First-principles data

germanium(II) sulfide in P3m1, freestanding sheet, 5 layers / r2SCAN+rVV10 (remark: doubtful: the smearing may have much effect on the result) / ionization energy 6.3 eV; vs observed: GeS (orthorhombic layered, Pnma): ionisation energy = 5.74 eV (XPS)
MgSc2SnO6 in P-3m1, (10-10) surface, 8.7 Å film / DFT (PBEsol) / ionization energy 5.4 eV